Computed values

Within PBEsol, LaYO3 in P3m1 (-1% biaxial strain in the (10-10) plane) is found to have a wavenumber of the lowest-lying optical phonon at the Brillouin zone centre (negative if imaginary) of 121.3 cm-1.

Within PBEsol, CaLaPd₄As₄ in No. 12 (on the lattice of SrLaPd4As4) is found to have an average nearest-neighbour interatomic distance of 2.674 Å and a ⟨d⟩ from the Ca site to its 16 NNs of 3.329 Å.

ordered MoSe₁.₅Te₀.₅ in No. 156 (-0.5% uniaxial strain along [11-20]) was studied in SevenNet-0+D3(BJ) (machine-learned potential), where its strain energy equals 0.144 meV atom⁻¹ and its axial stress under uniaxial loading (tensile positive) equals -0.437 GPa.

Sr₃MgPtO₆ in No. 167 (+1.6% uniaxial strain along [1-100]) was studied in PET-MAD-S 1.6 (machine-learned potential), where its strain energy equals 1.696 meV atom⁻¹ and its axial stress under uniaxial loading (tensile positive) equals 2.505 GPa.

Within SevenNet-0 (machine-learned potential), YScInN₃ in No. 12 is found to have a volume per atom of 13 Å³ per atom.

Within PBE, ZrTi₂NbN₄ in No. 65 is found to have an enthalpy of formation of -1.6 eV per atom.

Within PET-OMAD-S (machine-learned potential), tetragonal SiS₂ in No. 122 (+0.8% biaxial strain in the (001) plane) (remark: without LO-TO splitting) is found to have a highest optical phonon frequency at Γ of 539 cm-1. When unstrained SiS2 (bulk chain structure of edge-sharing tetrahedra, Ibam) is measured, the highest zone-centre phonon is 630 cm⁻¹ (Raman).

GaAlInN₃ in No. 156 was studied in PBEsol, where its B_0 equals 219 GPa.

Within PBE, KLaHfNbO₆ in No. 216 (at 1.5 GPa) is found to have an electronic DOS in a window of about ±0.2 eV centered on the Fermi energy of 0.266 states/eV per atom.

Within PBE, Ni₂Hg₃P₁₀ in No. 160 is found to have a net magnetization of 0.0 μB/atom.

Within PBE, ordered Zr₂AlSb₀.₅P₀.₅ in No. 6 (-1.5% biaxial strain in the (001) plane) is found to have a volume per atom of 20 Å³ per atom.

Within PBE0, V₂Mo₂O₁₁ in No. 166 (-1% uniaxial strain along [0001]) is found to have a calculated smallest valence-to-conduction band gap at the same k-point of 2.447 eV.